crystal & space group & system & functional & remark & volume [A^3/atom] & observed \\
\hline
ordered Al0.5Ga0.5 & P4/mmm & at p = 6 GPa & DFT (LDA) & - & 15.1 & - \\
half-Heusler NiMnSb & - & uniaxial strain ε = +2.4% along [001] & DFT (PBE) & - & 17.3 & unstrained NiMnSb (F-43m): volume 17.29 Å³/atom (diffraction) \\
Eu3SrF4Br4 & P4mm & - & PBE+U & - & 22.6 & - \\
AlB5N6 & P-6m2 & - & PBE+D3(BJ) & - & 9.8 & - \\
ordered W0.5Mo0.5SSe & Pm & biaxially strained by -1.5% in the (001) plane & GFN1-xTB (tight binding) & - & 17.8 & - \\
rock-salt ZrN & Fm-3m & biaxially strained by +1.5% in the (001) plane & DFT (LDA) & - & 11.8 & unstrained ZrN (Fm-3m): volume 11.99 Å³/atom (diffraction) \\
fcc Zn & - & - & DFT (PBEsol) & - & 14.2 & Zn (P63/mmc): volume 15.21 Å³/atom (diffraction) \\
Cs4Au6S5 & P31m & - & PET-OMat-S (machine-learned potential) & - & 36.1 & volume 32.04 Å³/atom (diffraction) \\
ordered In0.5Sc0.5N & P3m1 & - & DFT (PBEsol) & - & 14.8 & - \\
Nb3W3C5 & Cm & biaxially strained by -1.6% in the (001) plane & SevenNet-l3i5 (machine-learned potential) & - & 11.6 & - \\
LiNbO3-type TiFeO3 & - & uniaxial strain ε = +2.4% along [0001] & PET-OMat-S (machine-learned potential) & - & 11.0 & unstrained TiFeO3 (R-3): volume 10.53 Å³/atom (diffraction) \\
In3Cu5O4 & Cm & - & DFT (PBEsol) & - & 15.5 & - \\
GeSi2N4 & Pm & biaxially strained by -0.8% in the (100) plane & PET-OMat-S+D3(BJ) (machine-learned potential) & - & 11.0 & - \\
ordered CuI0.25Cl0.75 & P-43m & - & DFT (r2SCAN) & - & 21.1 & - \\
TiNbO4 & I-4m2 & - & CHGNet 0.3.0 (machine-learned potential) & - & 12.6 & - \\
ordered Ga0.5Al0.5P & R3m & - & DFT (PBEsol) & - & 20.3 & - \\
Mg2TiO4 & P-3m1 & - & DFT (PBEsol) & - & 11.3 & - \\
PdRuFe4 & Cmme & biaxially strained by +2.4% in the (001) plane & DFT (PBE) & - & 13.4 & - \\
CdGeTeSe & P-6m2 & - & rev-vdW-DF2 & - & 34.7 & - \\
ε-Bi2O3 & Pccn & -0.5% biaxial strain in the (100) plane & CHGNet 0.3.0 (machine-learned potential) & doubtful: it relaxed to a cell whose proportions differ from the given one's by over 8% & 17.2 & unstrained Bi2O3 (Pccn): volume 17.62 Å³/atom (293 K, diffraction) \\
Al2Cu & P-3m1 & -2% biaxial strain in the (0001) plane & PET-OMat-S (machine-learned potential) & - & 14.3 & unstrained Al2Cu (I4/mcm): volume 14.96 Å³/atom (diffraction) \\
ordered SnSe0.5Te0.5 & R-3m & - & PET-OMAD-S (machine-learned potential) & - & 28.6 & - \\
L12 Pd3Au & Pm-3m & +1% biaxial strain in the (110) plane & PET-OMAD-S (machine-learned potential) & - & 15.3 & - \\
MoSTe & R3m & biaxially strained by +3.6% in the (0001) plane & rev-vdW-DF2 & - & 22.8 & - \\
NiAs-type RhBi & P63/mmc & - & PET-MAD-S 1.6 (machine-learned potential) & - & 21.2 & volume 20.55 Å³/atom (diffraction) \\
Li2CrMn2O7 & P-1 & - & PBE+U & - & 10.4 & - \\
Hf2Zr2C3N & R-3m & - & DFT (PBEsol) & - & 12.3 & - \\
Pb3Hg2Se5 & C2/m & - & DFT (PBEsol) & - & 26.1 & - \\
TiRuCo2Si8 & P2/m & at p = 4 GPa & DFT (r2SCAN) & - & 13.7 & - \\
orthorhombic Ca2Si & Pnma & uniaxial strain ε = -1% along [010] & DFT (PBEsol) & - & 26.6 & - \\
YGaAlN3 & Imm2 & - & revPBE & - & 11.3 & - \\
LuMnNi4In2 & R-3m & -0.8% biaxial strain in the (0001) plane & DFT (PBE) & - & 15.1 & - \\